[CHGNet 0.3.0 (machine-learned potential)] scandium aluminum carbide ScAl₃C₃ in P6₃/mmc, -0.5% axial strain in the [0001] direction: energy difference ΔE with respect to the unstrained lattice = 0.188 meV atom⁻¹, stress along the uniaxial loading direction (positive for tension) = -0.963 GPa
[r²SCAN] ordered Sn₀.₅Si₀.₅O₂ in Cmmm: cell volume per atom = 9.9 A^3/atom
[Stillinger-Weber (force field)] ZnCd₂Hg₃S₃Te₃ in Cm, -0.5% biaxial strain parallel to (001): energy difference ΔE with respect to the unstrained lattice = 0.478 meV atom⁻¹, mean biaxial stress (tension positive) = -0.556 GPa
[GGA-PBEsol] alpha-NaFeO2-type NaInO₂ in R3̄m: calculated band gap = 1.82 eV [measured: band gap 3.9 eV (powder)]
[SCAN] NaBiTiSnO₆ in R3: direction-averaged hole mass m_h (harmonic mean) = 1.542 m₀
[GGA-PBEsol] Pt-Cu-Al compound PtCu₂Al in C2/m, -2% axial strain in the [100] direction: DOS within ~0.2 eV of E_F = 0.305 states/eV per atom, ⟨v_F⟩ = 8.328 10⁵ m/s
[GGA-PBE] monoclinic AlGaO₃: mean Al-site bond distance (CN = 6) = 1.947 angstrom
[GGA-PBEsol] alpha-cristobalite SiO₂, under +0.75% shear between [110] and [001] (remark: without LO-TO splitting): top zone-centre optical mode = 1177 cm^-1 [measured: unstrained SiO2 (P41212): highest zone-centre phonon 1196 cm⁻¹ (powder, infrared spectroscopy)]
[GGA-PBEsol] RbTi₂CP in P4mm: heat of formation = -0.43 eV per atom
[DFT-LDA] TiNbW₂S₄Se₄ in P6̄m2: DOS within ~0.4 eV of E_F = 0.433 states/eV per atom
[PBE+U] K3Mn2CoF9 in P-1: magnetization M = 0.00 μ_B/atom
[GGA-PBEsol] tantalum indium selenide TaInSe₂ in P6̄m2, constrained to the TaInS₂ lattice: calculated band gap = 0.00 eV
[PET-OMAD-S (machine-learned potential)] ordered Ga₀.₅Al₀.₅P in P4̄m2: cell volume per atom = 20.3 A^3/atom
[Tersoff (force field)] Ge7Si3 in R3m, -2% uniaxial strain along [11-20]: energy difference ΔE with respect to the unstrained lattice = 3.917 meV atom⁻¹, stress along the uniaxial loading direction (positive for tension) = -2.850 GPa
[GGA-PBEsol] gamma′-Fe₄C, nonmagnetic calculation (remark: doubtful: it includes the strain energy of another functional's geometry): E − E_FM (reference started ferromagnetic) = 280.9 meV per Fe atom
[PW91] cesium strontium vanadium oxide Cs₂SrV₄O₁₂ in P4/mmm, +3% axial strain in the [001] direction: conduction-band effective mass = 2.35 m₀